1. K2NaUBr6 [Fm-3m]: PBEsol (remark: doubtful: the gap is so narrow that the bands may be inverted) CBM effective mass 0.45 m₀
2. HfSn2S5Se [Cm], at 1 GPa: r²SCAN+rVV10 CBM effective mass 0.88 m₀
3. trigonal ZrMo2O8 [P-3m1]: SCAN+rVV10 CBM effective mass 0.85 m₀
4. monoclinic CdGa4As4Se [Cm]: r2SCAN CBM effective mass 0.05 m₀
5. Cu2SiSe3 [P21/c]: r2SCAN CBM effective mass 0.17 m₀
6. monoclinic ordered LaTa0.5Nb0.5N2O [Pm]: HLE16 (remark: doubtful) CBM effective mass 4.55 m₀
7. triclinic C10H12N2O8S2 [P-1]: HISS (remark: doubtful) CBM effective mass 4.56 m₀
8. Li2CaPbCl6 [R3]: r²SCAN-L CBM effective mass 1.21 m₀
9. trigonal ordered In0.5Ga0.5P [P3m1], -1.5% isotropic strain within the (0001) plane: HSE06 CBM effective mass 0.19 m₀ [experiment: In0.5Ga0.5P (alloy, F-43m): electron mass = 0.092 m_e (film, optically detected cyclotron resonance)]
10. orthorhombic HfO2 [Pca2_1], uniaxial [001] strain of -1.5%: PBEsol CBM effective mass 1.74 m₀
11. triclinic C4H9NO2Se [P-1], uniaxial [010] strain of +1%: r²SCAN+D3(BJ) (remark: doubtful) CBM effective mass 2.12 m₀
12. orthorhombic ordered Ga0.8Al0.2As0.6Sb0.4 [Imm2], at 2 gigapascals: HLE16 CBM effective mass 0.05 m₀